Simulation summary

HfNb4C2N3 (space group R3m), -1.6% biaxial strain in the (0001) plane
functional: PBEsol
average volume per atom: 10.7 Å3/atom

BaO6SrTi2 (space group P4mm), (001) biaxial strain, ε = -1.6%
functional: PET-MAD-S 1.6+D3(BJ) (machine-learned potential)
average volume per atom: 12.1 Å3/atom

NbScTe2 (space group P-3m1)
functional: PBE
average volume per atom: 22.9 Å3/atom

BiBr2CuI2 (space group P2/m), at a pressure of 1.5 GPa
functional: LDA
average volume per atom: 27.8 Å3/atom

Ag3AsLi3P (space group P3m1)
functional: PBEsol
average volume per atom: 16.3 Å3/atom

HfZrNi2Si4 (space group Pm)
functional: PET-OMat-S (machine-learned potential)
average volume per atom: 14.3 Å3/atom

HfZrO4 (space group P-4m2), +0.5% biaxial strain in the (110) plane
functional: PBE
average volume per atom: 11.5 Å3/atom

rutile IrO2, +1% [001] uniaxial strain
functional: LDA
average volume per atom: 10.3 Å3/atom
observed: unstrained IrO2 (P42/mnm): volume 10.68 Å³/atom (diffraction)

GeO8Si2Sn (space group Pm), +1.6% [001] uniaxial strain
functional: MACE-MPA-0 (machine-learned potential)
average volume per atom: 9.6 Å3/atom

Te (space group Pm-3m), -1% [110] uniaxial strain
functional: rSCAN
average volume per atom: 32.3 Å3/atom
observed: unstrained Te (P3121): volume 33.99 Å³/atom (diffraction)

Co3Fe2Ni2Pd (space group Pmm2)
functional: MACE-MPA-0 (machine-learned potential)
average volume per atom: 11.9 Å3/atom

GaIn2Sb3 (space group P3m1)
functional: PBE
average volume per atom: 34.4 Å3/atom

Fe3Sb4W (space group P2/m)
functional: MACE-MPA-0 (machine-learned potential)
average volume per atom: 18.7 Å3/atom

IIn4O4P (space group C2/m), +3% [100] uniaxial strain
functional: r2SCAN
average volume per atom: 19.1 Å3/atom

SrCaMn2O5 (space group Pmmm)
functional: PBEsol
average volume per atom: 11.8 Å3/atom

CdHgTe2 (space group P1)
functional: PBE
average volume per atom: 32.6 Å3/atom

SnSi2O6 (space group C222), at 7.5 GPa
functional: r2SCAN
average volume per atom: 14.7 Å3/atom

BaO6SrZr2 (space group Amm2)
functional: rigid-ion Morse (force field)
remark: doubtful
average volume per atom: 14.6 Å3/atom

Co3Hf (space group R-3m)
functional: r2SCAN+rVV10
average volume per atom: 12.7 Å3/atom

K8O3Se (space group Pm-3m)
functional: PBE
average volume per atom: 26.7 Å3/atom

AuInLu6 (space group Pm-3)
functional: PBE
average volume per atom: 25.9 Å3/atom

fluorite CdF2 (space group Fm-3m)
functional: PBE
average volume per atom: 13.7 Å3/atom
observed: volume 13.03 Å³/atom (diffraction)

MoReS4 (space group Pm)
functional: PBE+D3(BJ)
average volume per atom: 17.0 Å3/atom

GaN3Sc2 (space group P-3m1)
functional: PBEsol
average volume per atom: 10.6 Å3/atom